Calculated properties

ScZr₄In (No. 65) by HSE06 hybrid DFT => calculated band-gap energy 0.0 eV
Zr₂AgGa₃ (No. 166) by DFT (PBEsol) => calculated band-gap energy 0.0 eV
Sr₂Pt₄SnGeSi₂ (No. 115), at 8 GPa by DFT (PBEsol) => calculated band-gap energy 0.0 eV
Cs₂H₂SSe (No. 2), P-1 configuration, 100% heteroatomic pairs by HSE06 hybrid DFT => calculated band-gap energy 4.0 eV
Nb7Mo (P4/mmm), -1.5% biaxial strain in the (110) plane by optB86b-vdW => calculated band-gap energy 0.0 eV
B2 CoSi, (001) plane strained biaxially by -4.5%, remaining dimensions unchanged by DFT (PBEsol) => calculated band-gap energy 0.0 eV
Cs3MoO3H3 (R3), +2% uniaxial strain along [1-100], other dimensions held by HSE06 hybrid DFT => calculated band-gap energy 4.1 eV
RbUO₃Cl (No. 11) by DFT-LDA => calculated band-gap energy 1.8 eV
NbIr₂ (No. 12) by HSE06 hybrid DFT => calculated band-gap energy 0.0 eV
ZnIn₂GeO₆ (No. 146), -1.6% uniaxial strain parallel to [0001] by r2SCAN meta-GGA => calculated band-gap energy 2.1 eV
TiSi₂O₆ (No. 5), +1.8% [001]/[010] shear strain by HSE06 hybrid DFT => calculated band-gap energy 6.1 eV
IrPt (No. 141) by HISS => calculated band-gap energy 0.0 eV
MgCdScN (No. 11), Pm configuration, 56% heteroatomic pairs by HISS => calculated band-gap energy 0.0 eV
La₃Pd₄Hg₄ (No. 71) by HSE06 hybrid DFT => calculated band-gap energy 0.0 eV
La₂PbI₂ (No. 166), (001) plane strained biaxially by +1%, remaining dimensions unchanged by GW (G0W0 from r²SCAN) => calculated band-gap energy 0.7 eV
CS₂ (No. 64), at 3 GPa by HSE06+D3(BJ) => calculated band-gap energy 3.2 eV
C₃₆H₃₀O₆ (No. 2) by SCC-DFTB+LJ (tight binding) => calculated band-gap energy 1.6 eV
rhombohedral LaAlO3 (R-3c) by HSE06 hybrid DFT => calculated band-gap energy 5.5 eV; vs experimental value: band gap = 5.6 eV (single crystal, optical measurement)
CaCoNiGa2 (P42/mmc), on the lattice of CaCoNiSi2 by WC => calculated band-gap energy 0.0 eV
Co2AgCuAl6 (P3m1), at 6 GPa by SCAN => calculated band-gap energy 0.0 eV
C₉Fe₃O₉Te₂ (No. 2), at 1.5 GPa by B1WC => calculated band-gap energy 2.7 eV
ZrTe (P63mc) by HSE06 hybrid DFT (remark: doubtful: the gap is so narrow that the bands may be crossed or inverted) => calculated band-gap energy 0.1 eV
C12H8AgN5O3 (C2) by HSEsol => calculated band-gap energy 3.1 eV
wurtzite BeO (No. 186), -1.2% uniaxial strain parallel to [1-100] by MS1 => calculated band-gap energy 8.5 eV; vs experimental value: unstrained BeO (P63mc): band gap = 10.59 eV (ground-state structure, not zinc-blende)
HfN (P-62m), +3% biaxial strain in the (0001) plane, other dimensions held by SOGGA => calculated band-gap energy 0.0 eV; vs experimental value: unstrained HfN (Fm-3m): band gap = 0 eV (a metal, no gap)
NbPt₃S₃Se₅ (No. 156), +2.25% uniaxial strain parallel to [0001] by vdW-DF3-opt2 => calculated band-gap energy 0.0 eV
Ni₁₀AlGaAs₂ (No. 139) by HSE06 hybrid DFT => calculated band-gap energy 0.0 eV
MgPd₅Hg₂ (No. 139) by HSE06 hybrid DFT => calculated band-gap energy 0.0 eV
Mg₃La₂O₆ (No. 160) by GW (G0W0 from HSE06) => calculated band-gap energy 2.8 eV
ZrTi4Ir (C2/m), +2.25% biaxial strain in the (001) plane by HSE06 hybrid DFT => calculated band-gap energy 0.0 eV
NiGe (F-43m) by r2SCAN meta-GGA => calculated band-gap energy 0.0 eV
HgAlInS₂Te₂ (No. 5) by HSE06@PBE => calculated band-gap energy 1.5 eV